Calculations on Sn$_5$Ge$_3$Pb$_4$ (P3m1, #156) with MACE-MPA-0 (machine-learned potential) yield a bulk elastic modulus of 33 GPa.
Calculations on MnFe3Pd2Ni2 (P4mm) with PET-OMat-S (machine-learned potential) yield a bulk elastic modulus of 111 GPa.
With SevenNet-0+D3(BJ) (machine-learned potential), we obtain for ZnGeN2 (R3m) a bulk elastic modulus of 163 GPa.
Calculations on triiron silicide (Fe$_3$Si) (Pm-3m, #221) with GGA-PBEsol (remark: doubtful) yield a bulk elastic modulus of 225 GPa.
With PET-OMat-S (machine-learned potential), we obtain for Hg$_6$SSe$_5$ (P3m1, #156) a bulk elastic modulus of 42 GPa.
Calculations on HfSnSi$_2$O$_8$ (I-4m2, #119) with SevenNet-l3i5 (machine-learned potential) yield a bulk elastic modulus of 201 GPa.
Calculations on LaCuMo$_2$O$_6$ (P4/mmm, #123) with CHGNet 0.3.0 (machine-learned potential) (remark: doubtful: the cell is unstable against strain in DFT) yield a bulk elastic modulus of 158 GPa.
Calculations on zincblende copper monoxide with GGA-PBE yield a bulk elastic modulus of 134 GPa.
Calculations on ScY$_2$Al$_2$N$_5$ (C2/m, #12) with PET-OMat-S (machine-learned potential) yield a bulk elastic modulus of 154 GPa.
Calculations on Ba$_3$In$_2$O$_6$ (I4/mmm, #139) with GGA-PBEsol yield a bulk elastic modulus of 99 GPa.
Calculations on Ga$_2$TeSe (P6$_3$mc, #186) with LDA yield a bulk elastic modulus of 30 GPa.
With GGA-PBEsol, we obtain for SnSi4C5 (I-4m2) a bulk elastic modulus of 202 GPa.
Calculations on hexagonal InGaO$_3$ with r²SCAN yield a bulk elastic modulus of 198 GPa.
Calculations on TiV$_2$NbO$_8$ (C2/m, #12) with GGA-PBE yield a bulk elastic modulus of 207 GPa.
With GFN1-xTB (tight binding), we obtain for B1 indium mononitride a bulk elastic modulus of 126 GPa. When InN (Fm-3m) is measured, the bulk modulus is 170 GPa.
Calculations on Ga$_2$AlAsSb$_2$ (P3m1, #156) with LDA yield a bulk elastic modulus of 60 GPa.
Calculations on GeTiO$_4$ (F-43m, #216) with rigid-ion Morse (force field) yield a bulk elastic modulus of 103 GPa.
With PET-OMAD-S (machine-learned potential), we obtain for Ti$_4$SiAl$_3$ (Cmmm, #65) a bulk elastic modulus of 117 GPa.
Calculations on YSc$_5$N$_6$ (P-3m1, #164) with PET-OMAD-S (machine-learned potential) yield a bulk elastic modulus of 195 GPa.
Calculations on KNaGeF$_6$ (F-43m, #216) with GGA-PBE yield a bulk elastic modulus of 33 GPa.
With PET-OMat-S (machine-learned potential), we obtain for NiCuGe2 (Pnnm) a bulk elastic modulus of 119 GPa.
Calculations on SiGe (P6$_3$/mmc, #194) with GFN1-xTB (tight binding) yield a bulk elastic modulus of 104 GPa.
With PET-OMat-S (machine-learned potential), we obtain for In$_2$AlN$_3$ (P3m1, #156) a bulk elastic modulus of 136 GPa.
With GGA-PBEsol, we obtain for BaCa$_3$ (Fm-3m, #225) a bulk elastic modulus of 15 GPa.